SnSSe (P-6m2) / DFT (PBE) / calculated VBM–CBM gap: 0.00 eV; vs measured: SnSSe (alloy, P-3m1): band gap = 1.59 eV (nanostructure, diffuse reflectance)
CdSiTe2 (P-6m2) / DFT-LDA / incompressibility: 42 GPa
SnGeSTe (Cm), -1% uniaxial strain along [010] / DFT (PBE) / a-axis lattice constant: 7.605 angstrom / b: 4.145 angstrom / c: 7.218 angstrom / density: 5.373 g/cm^3 / ⟨dNN⟩: 2.675 angstrom / shortest center-to-vertex distance in the S coordination polyhedron: 2.564 angstrom
In2SbCl, atomically thin sheet / DFT (r2SCAN) / electron effective mass: 0.23 mₑ
YSc3GaN5 (R3m) / DFT (r2SCAN) / electron effective mass: 0.33 mₑ
Co6TaTi (P4/mmm), +2.4% uniaxial strain along [100] / RPBE / atomic volume: 12.1 Å³/atom
ordered In0.5Al0.5As (Amm2) / optB88-vdW / average DOS within approximately ±0.2 eV of the Fermi level: 0.513 states/eV per atom / average electron speed at the Fermi level: 6.461 10⁵ m/s
Ag2In3 (P-3m1) / PBE+D3(BJ) / atomic volume: 23.0 Å³/atom
MgCaCl4 (P2/m) / PBE+D3(BJ) / density: 2.296 g/cm^3 / ⟨dNN⟩: 2.561 angstrom
In2B2PBi3 (Pmm2) / PET-MAD-S 1.6 (machine-learned potential) (remark: doubtful: it relaxed to a cell whose proportions differ from the given one's by over 8%) / E_form: 0.38 eV atom⁻¹
NbTaCN (P3m1), +1% uniaxial strain along [1-100] / DFT (PBE) / atomic volume: 11.3 Å³/atom
GeSiN2O (P21), +2% biaxial strain in the (100) plane / GW (G0W0@PBE) / calculated VBM–CBM gap: 5.40 eV